Q: What does r²SCAN give for Er substituting for Cd (ErCd) in monteponite (CdO) (sublattice concentration 1/16)?
A: The substitution energy is -4.7 eV.

Task: estimate the vdW-DF3-opt1 result for the (110) surface plane of LiTlSe2 (No. 122) (slab thickness = 6.3 Å).
Answer: valence band maximum below the vacuum level 5.9 eV

Task: estimate the DD-RSH-CAM result for S substituting for O (SO) (site 2 of 8) in SiO2 (No. 12) (sublattice concentration 1/24).
Answer: calculated largest spacing between adjacent energy levels near the Fermi level 9.164 eV and calculated energy separation between the highest filled and lowest empty states 9.164 eV
As measured, undoped SiO2 (phase not stated) has a band gap of 9.0 eV (indirect).

Task: estimate the HSE result for Ta substituting for Zr (TaZr) (8-fold site) in Zr5GaSn3 (No. 193) (sublattice concentration 1/20).
Answer: density of states N(E) averaged over approximately EF ± 0.4 eV 0.472 states/eV per atom

Task: estimate the GGA-PBEsol result for a neutral Ir vacancy in LaIrAs2 (R-3m) (32-atom cell).
Answer: density of states N(E) averaged over approximately EF ± 0.4 eV 0.268 states/eV per atom

Q: What does HSE give for the (110) surface of TiNiAg (I4mm) (13.4 Å film) (remark: doubtful: it includes the strain energy of another functional's geometry)?
A: The surface energy γ is 1.7 J/m^2.

Task: estimate the r²SCAN result for Y substituting for La in Mg2LaAg (F-43m) (1 in 8).
Answer: density of states N(E) averaged over approximately EF ± 0.4 eV 0.586 states/eV per atom

Q: What does PET-MAD-S 1.6 (machine-learned potential) give for a neutral Ru interstitial (Ru_i) in La2RuSi (No. 160) (relative to the pure elements, supercell of 28 atoms)?
A: The defect formation energy is 0.1 eV.

Task: estimate the LDA result for VSCl (No. 12).
Answer: V/N 17 Å³ per atom

Task: estimate the PBEsol+D3(BJ) result for In2PSb (P-3m1).
Answer: density of states N(E) averaged over approximately EF ± 0.4 eV 0.440 states/eV per atom

Q: What does GGA-PBEsol give for Nb2Pd4InGa (No. 47)?
A: The density of states N(E) averaged over approximately EF ± 0.4 eV is 0.644 states/eV per atom.

Q: What does HSE give for Ba2PdGe (No. 160) (remark: doubtful: it includes the strain energy of another functional's geometry)?
A: The formation enthalpy is -0.7 eV per atom.

Task: estimate the PET-OMAD-S (machine-learned potential) result for zeta′-Au5Sn.
Answer: formation enthalpy -0.1 eV per atom
When it is measured, the formation enthalpy is -34.8 kJ/mol (ζ′, hcp).

Task: estimate the HSE result for a (110) film of Ca5ZnIn4 (about 8 Å thick).
Answer: work function φ 3.5 eV

Q: What does r²SCAN give for a thin (10-10)-oriented layer of Sr2Zn6Ga3 (thickness ≈ 13 Å, indices referred to the ordered cell)?
A: The work function φ is 3.3 eV.

Q: What does GGA-PBEsol give for a neutral vacancy on the As sublattice (VAs) (site 7 of 8) in ordered In0.875Al0.125As (No. 160) (48-atom simulation cell) (remark: doubtful: the moment doesn't fit the electron count, so bands are partly filled on this k-mesh)?
A: The calculated energy separation between the highest filled and lowest empty states is 0.000 eV.

Task: estimate the GGA-PBEsol result for Ca2AgGa3Ge4 (P-4m2).
Answer: density of states N(E) averaged over approximately EF ± 0.4 eV 0.337 states/eV per atom

Task: estimate the LDA result for Fe5Al3 (Im-3m).
Answer: density of states N(E) averaged over approximately EF ± 0.4 eV 1.246 states/eV per atom, spin polarization near EF -29.03 % and largest atomic spin magnetic moment 2.223 μ_B

Task: estimate the optB88-vdW result for Ba2LiAgHfS5 (No. 2) (remark: doubtful: it includes the strain energy of another functional's geometry).
Answer: formation enthalpy -1.8 eV per atom

Task: estimate the GGA-PBEsol result for a neutral vacancy on the O sublattice (VO) (site 4 of 10) in Li6CuB4O10 (No. 1) (42-atom simulation cell).
Answer: mean outward relaxation of the nearest neighbours around the defect -0.752 Å and max. displacement of host atoms 1.707 Å

Q: What does optPBE-vdW give for PbNbF6 (No. 225) (remark: doubtful: it includes the strain energy of another functional's geometry)?
A: The formation enthalpy is -2.9 eV per atom.

Q: What does GGA-PBEsol give for Hf4GePN2 (P-6m2)?
A: The V/N is 15 Å³ per atom.

Task: estimate the rev-vdW-DF2 result for the (0001) surface plane of CsMo3Te3 (No. 176) (slab thickness = 11.4 Å).
Answer: work function φ 4.3 eV

Task: estimate the GGA-PBEsol result for FeB (No. 63).
Answer: lattice parameter along the a axis 2.833 Å, lattice constant b 7.383 Å and cell length c 2.954 Å
Experimentally, it has a = 2.951, b = 7.564, c = 2.953 Å (powder, X-ray diffraction, on the paper's own axes).

Task: estimate the r²SCAN result for Sb substituting for Ge (SbGe) (site 4 of 7) in SnGe5 (No. 25) (sublattice concentration 1/20).
Answer: density of states N(E) averaged over approximately EF ± 0.4 eV 0.192 states/eV per atom

Q: What does HISS give for Hf6PdCu (C2/m)?
A: The density of states N(E) averaged over approximately EF ± 0.4 eV is 0.738 states/eV per atom.

Q: What does rVV10 give for a neutral vacancy on the S sublattice (VS) (site 1 of 3) in TiSn3S6Se2 (No. 164) (relative to the pure elements, supercell of 36 atoms)?
A: The defect formation energy is 1.3 eV.

Task: estimate the WC result for a neutral vacancy on the In sublattice (VIn) (next to 1 As and 3 P) in In2Ga5P2As5 (No. 8) (relative to the pure elements, supercell of 42 atoms) (remark: doubtful: it includes the strain energy of another functional's geometry).
Answer: defect formation energy 3.8 eV

Q: What does optPBE-vdW give for Y2Ru3RhSi4 (No. 115)?
A: The density of states N(E) averaged over approximately EF ± 0.4 eV is 0.440 states/eV per atom.

Task: estimate the HSEsol result for the (100) surface of CuTa2O6 (Imm2) (11.3 Å film).
Answer: valence band maximum below the vacuum level 8.0 eV

Q: What does r²SCAN give for the (110) surface of K2GeF6 (Fm-3m) (8.7 Å film)?
A: The calculated min. direct gap is 7.256 eV.

Task: estimate the Stillinger-Weber (force field) result for Hg4ZnSe4Te (No. 44).
Answer: isotropic shear modulus μ (Hill approximation) 19.43 GPa, E_Hill 51.89 GPa, isotropic Poisson ratio (VRH) 0.336, speed of sound (longitudinal, polycrystalline) 3.184 km s⁻¹, S-wave velocity of the polycrystalline material 1.583 km s⁻¹ and ΘD (elastic) 174.0 K